First-principles data

hybrid DFT (HSE06) gives orthorhombic ordered CsCaP0.5As0.5 (Pmma) a calculated Eg of 2.26 eV.
rMS-RPBEl gives orthorhombic InGe2Te3 (Immm) a calculated Eg of 0.00 eV.
DFT (r2SCAN) predicts that Nb3CrN3 (Immm) has a calculated Eg of 0.00 eV.
DFT-PBEsol predicts that monoclinic ordered In0.4Al0.6P0.8Sb0.2 (Cm) has a calculated Eg of 1.03 eV.
HSEsol predicts that cubic CrTlCs2F6 (Fm-3m) has a calculated Eg of 5.39 eV.
DFT (r2SCAN) gives rhombohedral sodium indate (R-3m) a calculated Eg of 2.69 eV. Experimentally, it has an optical gap of 3.85 eV (from a Tauc plot, at an unstated temperature, by diffuse reflectance, on a powder).
HISS gives Ni3Sb2 (Ibam) a calculated Eg of 0.00 eV.
DFT-PBEsol gives cubic ordered InSnSb0.25As0.75 (P-43m) a calculated Eg of 0.00 eV.